formula, symmetry, system, functional, remark, highest zone-center phonon frequency [cm⁻¹], experiment
SbInSe2Te, -, sheet, DFT-PBEsol, without LO-TO splitting, 193, -
cadmium thiogallate (CdGa2S4), -, -, DFT-PBE, without LO-TO splitting, 341, "highest zone-centre phonon = 363 cm⁻¹ (single crystal, room-temperature Raman)"
aluminum nitride, F-43m, "(111) biaxial strain, ε = -1%", vdW-DF-C09, without LO-TO splitting, 671, "AlN (F-43m): highest zone-centre phonon = 646 cm⁻¹ (film, infrared spectroscopic ellipsometry)"
Ag3Cu3Sn2, Pm, -, PET-OMAD-S (machine-learned potential), without LO-TO splitting, 191, -
Nb3TaCo12, P4/mmm, -, PET-OMat-S (machine-learned potential), without LO-TO splitting, 248, -
SnGe, C2/m, "+4.5% biaxial strain in the (010) plane, other dimensions held", GFN1-xTB (tight binding), without LO-TO splitting, 194, -
LaScO3, P3m1, -, MACE-MPA-0+D3(BJ) (machine-learned potential), without LO-TO splitting, 566, -
PrN, Fm-3m, +0.5% biaxial strain in the (001) plane, DFT-PBEsol, without LO-TO splitting, 267, -
Mg3Sn2O5, I4/mmm, -, DFT-PBE, without LO-TO splitting, 592, -
ZrNbCN, P4/mmm, -, CHGNet 0.3.0 (machine-learned potential), without LO-TO splitting, 422, -
Pb2Ge3C5, C2, -, MACE-MPA-0 (machine-learned potential), without LO-TO splitting, 575, -
RbInZr2O6, I-42m, external pressure of 4 GPa, DFT-PBE, without LO-TO splitting, 770, -
cadmoselite (cadmium selenide), -, "(0001) biaxial strain, ε = -1.2%", DFT-PBE, without LO-TO splitting, 176, -
antifluorite lithium oxide, -, "(111) biaxial strain, ε = -1%", DFT-PBE, without LO-TO splitting, 535, "unstrained Li2O (antifluorite, Fm-3m): highest zone-centre phonon = 520 cm⁻¹ (powder, Raman spectroscopy)"
alpha-SnS, Pnma, -, rVV10, without LO-TO splitting, 267, -
rhombohedral germanium telluride, -, +0.5% axial strain in the [11-20] direction, DFT (LDA), without LO-TO splitting, 134, "unstrained GeTe (rhombohedral, R3m): highest zone-centre phonon = 122 cm⁻¹ (A1 mode, Raman)"